Calculated properties

formula & space group & case & method & remark & highest phonon wavenumber at q = 0 (without LO–TO splitting) [cm-1] & expt. \\
\hline
α-Sn & Fd3̄m, cubic & -1.6% uniaxial strain along [001] & PET-OMAD-S (machine-learned potential) & without LO-TO splitting & 186 & Sn (diamond cubic (alpha-Sn), Fd-3m): highest zone-centre phonon 198 cm⁻¹ (film, 300 K, Raman spectroscopy) \\
CoCl₂ & - & 2D form, +1.5% uniaxial strain along a shortest lattice vector & r2SCAN meta-GGA & without LO-TO splitting & 263 & - \\
Ge5Si7 & Pmm2 & - & GFN1-xTB (tight binding) & without LO-TO splitting & 432 & - \\
wurtzite HgTe & - & - & PET-MAD-S 1.6 (machine-learned potential) & without LO-TO splitting & 140 & HgTe (zinc blende, F-43m): highest zone-centre phonon 116 cm⁻¹ (film, 1.5 K, resonant Raman scattering) \\
Gd₂O₂Se & P3̄m1, trigonal & -0.75% uniaxial strain along [0001] & SevenNet-l3i5+D3(BJ) (machine-learned potential) & without LO-TO splitting & 414 & - \\
SnPN3 & Amm2 & - & DFT-LDA & without LO-TO splitting & 1073 & - \\
nantokite (CuCl) & - & +4.5% uniaxial strain along [110] & DFT (PBE) & without LO-TO splitting & 135 & unstrained CuCl (F-43m): highest zone-centre phonon 166 cm⁻¹ (4.2 K, inelastic neutron scattering) \\
TiCoBi & F4̄3m, cubic & - & r2SCAN meta-GGA & without LO-TO splitting & 239 & - \\
AuCu3-type YSn3 & Pm-3m & -1.2% uniaxial strain along [111] & r2SCAN meta-GGA & without LO-TO splitting & 152 & - \\
NbCoNiAl & P4mm & - & DFT (PBE) & without LO-TO splitting & 327 & - \\
WAg & Pm-3m & at 4 GPa & rev-vdW-DF2 & without LO-TO splitting & 168 & - \\
Al₃P₂As & P3m1, trigonal & - & PET-OMat-S (machine-learned potential) & without LO-TO splitting & 427 & - \\
Hg₆PAs₃ & R3̄m, rhombohedral & - & SevenNet-0 (machine-learned potential) & doubtful: it relaxed to a cell whose proportions differ from the given one's by over 8%; without LO-TO splitting & 126 & - \\
ScGa₃Al₂N₆ & Cm, monoclinic & - & PET-OMat-S (machine-learned potential) & without LO-TO splitting & 738 & - \\
RuNi & P4/mmm, tetragonal & - & MACE-MPA-0 (machine-learned potential) & without LO-TO splitting & 169 & - \\
MgTaInC & P6̄m2, hexagonal & - & SevenNet-l3i5 (machine-learned potential) & without LO-TO splitting & 566 & - \\
Pd & Fd3̄m, cubic & - & CHGNet 0.3.0 (machine-learned potential) & without LO-TO splitting & 320 & - \\
In₂PAs & R3m, rhombohedral & - & PET-OMat-S (machine-learned potential) & without LO-TO splitting & 288 & - \\
Zr₄CAs₄ & I4/mmm, tetragonal & - & PET-OMat-S (machine-learned potential) & without LO-TO splitting & 322 & - \\
C16 Zr₂Rh & - & -0.75% biaxial strain in the (001) plane & r2SCAN meta-GGA & without LO-TO splitting & 202 & - \\
Fe₃TeO₆ & R3, rhombohedral & - & MACE-MPA-0 (machine-learned potential) & without LO-TO splitting & 468 & - \\
wurtzite CdTe & P63mc & -1% biaxial strain in the (0001) plane & DFT (PBEsol) & without LO-TO splitting & 147 & unstrained CdTe (F-43m): highest zone-centre phonon 141 cm⁻¹ (Raman scattering) \\
BiSbSTe2 & R3m & - & PET-OMat-S+D3(BJ) (machine-learned potential) & without LO-TO splitting & 196 & - \\
YAlPAs & Pmm2, orthorhombic & - & DFT (PBEsol) & without LO-TO splitting & 354 & - \\